[DFT-PBE] EuPbS2 in R-3m: magnetization M = 1.75 μ_B/atom
[DFT-r2SCAN] rhombohedral FeMn2Te3 in R32, no. 155, -2.25% (0001) biaxial strain, out-of-plane dimension fixed: magnetization M = 1.75 μ_B/atom
[rev-vdW-DF2] PtReSe4 in P3m1, at 1.5 GPa: magnetization M = 0.15 μ_B/atom
[DFT-PBE] trigonal Mn2YbSb2 in P-3m1, no. 164: magnetization M = 0.00 μ_B/atom
[RPBE] RbFe2O6 in Fd-3m, on the lattice of RbOs2O6: magnetization M = 0.78 μ_B/atom
[DFT-PBE] L10 FeNi, ε_[001] = -1.5%, uniaxial: magnetization M = 1.64 μ_B/atom [lab value: unstrained Fe0.5Ni0.5 (alloy, Fm-3m): saturation moment per atom = 1.69 μB (experimental value quoted from Swartzendruber et al.)]
[PW91] hexagonal InMn6Sb in P-6m2, no. 187, ↑↓↑↓ spin stacking of (0001) planes: magnetization M = 0.02 μ_B/atom
[DFT-r2SCAN] rhombohedral Ga2Pt4MnRe in R-3m, no. 166: magnetization M = 0.79 μ_B/atom
[DFT-r2SCAN] orthorhombic Ga2NbMn in Pmn21, no. 31 (remark: not the ground state): magnetization M = 0.60 μ_B/atom
[DFT-PBE] cubic SnCoCuAg in F-43m, no. 216, 10 GPa (remark: doubtful): magnetization M = 0.11 μ_B/atom
[DFT-PBE] tetragonal FeMnW2 in P4/mmm, no. 123, fixed V2MnFe cell: magnetization M = 0.45 μ_B/atom
[MS2] NiAs-type CrTe: magnetization M = 1.83 μ_B/atom [lab value: saturation moment per atom = 1.25 μB]
[PW91] Na2ZnMnO4 in P-6m2: magnetization M = 0.37 μ_B/atom
[PBE+U] monoclinic VMn2PO7 in Cm, no. 8: magnetization M = 0.91 μ_B/atom
[PBE+U] LiCuMnO2 in Pnma: magnetization M = 1.00 μ_B/atom
[DFT-PBE] cubic In2CoMn in Fm-3m, no. 225, 3 GPa: magnetization M = 1.10 μ_B/atom